When Ni$_{12}$Y (No. 139) is calculated with PBE, the density is 8.31 g/cm³, the energy above competing phases is 36 meV/atom, the cohesive energy is 4.83 eV/atom and the states at Fermi level is 1.64 per eV per atom.
When InBi$_2$O$_2$F$_5$ (No. 8) is calculated with r²SCAN+rVV10, the density is 7.91 g/cm³, the energy above competing phases is 53 meV/atom and the cohesive energy is 4.12 eV/atom.
We ran r²SCAN+U on MoNa$_3$Cl$_6$ (No. 163) and found that its volume is 25 Å³/atom. As measured, it has a volume of 25.05 Å³/atom (293 K, diffraction).
We ran r²SCAN+rVV10 on Sn$_2$SbSe$_2$I$_3$ (No. 63) and found that its magnetic moment is 0.0 μB/atom.
We ran r²SCAN on OsNaO$_3$ (No. 2) and found that its volume is 12 Å³/atom.
We ran r²SCAN on RuTi$_2$P$_3$ (No. 167) and found that its density is 5.43 g/cm³, its energy above competing phases is 83 meV/atom, its cohesive energy is 5.33 eV/atom and its states at Fermi level is 0.58 per eV per atom.
We ran r²SCAN on PaIrSe4 (P2/m) and found that its formation energy is -1.0 eV/atom.
When Ba(OH)Cl·2H$_2$O (No. 129) is calculated with r²SCAN+rVV10, the volume is 12 Å³/atom.
When Ru$_3$CeSi$_2$ (No. 191) is calculated with PBE, the density is 8.43 g/cm³, the energy above competing phases is 64 meV/atom, the cohesive energy is 6.28 eV/atom and the states at Fermi level is 0.92 per eV per atom.
When Fe$_2$CuNaS$_4$ (No. 8) is calculated with r²SCAN, the density is 3.09 g/cm³, the energy above competing phases is 39 meV/atom and the cohesive energy is 3.95 eV/atom.
We ran HSE06 on Li2MgZnAs2 (I-42d) and found that its computed band gap is 1.8 eV.
We ran G0W0 from r²SCAN on TiBaF$_6$ (No. 166) and found that its least direct gap by G0W0 from r2SCAN is 8.81 eV and its excess of the least direct gap over the band gap by G0W0 from r2SCAN is 0.13 eV.
We ran r²SCAN on ZnSr$_4$OS$_4$ (No. 166) (no spin) and found that its density is 3.79 g/cm³, its cohesive energy is 4.51 eV/atom and its states at Fermi level is 0.079 per eV per atom.
We ran r²SCAN+rVV10 on EuCdSb2 (I4/mmm) and found that its density is 7.65 g/cm³, its energy above competing phases is 0 meV/atom, its cohesive energy is 3.05 eV/atom and its states at Fermi level is 0.39 per eV per atom.
We ran PBE on SrSeO$_3$ (No. 62) and found that its volume is 17 Å³/atom. In experiments on SrSeO3 (P21/m), the volume is 15.29 Å³/atom (295 K, diffraction).
When tetragonal BiOBr (No. 129) (temperature: 300, carriers: electrons, doping: 19) is calculated with r²SCAN's bands with HSE06's correction to the gap (with spin-orbit coupling), the computed band gap with spin-orbit coupling is 2.70 eV. As measured, it has an optical gap of 2.72 eV (powder, Kubelka-Munk plot, indirect (exponent 1/2), UV-vis diffuse reflectance).
We ran PBE on SbOF (No. 14) and found that its magnetic moment is 0.0 μB/atom.
When MnCa$_4$S$_5$ (No. 166) is calculated with r²SCAN+rVV10, the magnetic moment is 0.0 μB/atom.
When GaCoFeGe (No. 216) is calculated with r²SCAN, the density is 8.95 g/cm³, the energy above competing phases is 213 meV/atom, the cohesive energy is 3.98 eV/atom and the states at Fermi level is 0.29 per eV per atom.
We ran r²SCAN on KLuF4 (Cmcm, #63) and found that its bulk modulus is 38 GPa.
When Ta2S3 (P-31m) is calculated with r²SCAN+rVV10, the lowest plasma frequency of any direction is 1.47 eV, the highest plasma frequency of any direction is 2.72 eV, the root-mean-square Fermi velocity is 4.00 10⁵ m/s, the resistivity times mean free path is 35.5 10⁻¹⁶ Ω m², the resistivity times mean free path, along the best axis is 27.0 10⁻¹⁶ Ω m² and the resistivity times mean free path, along the worst axis is 94.8 10⁻¹⁶ Ω m².
When Ba$_4$SbI$_5$ (No. 65) is calculated with r²SCAN+rVV10, the volume is 50 Å³/atom.
When RhPt$_2$Ge (No. 69) is calculated with r²SCAN, the volume is 15 Å³/atom.
We ran PBE on Mo$_8$U (No. 148) and found that its volume is 16 Å³/atom.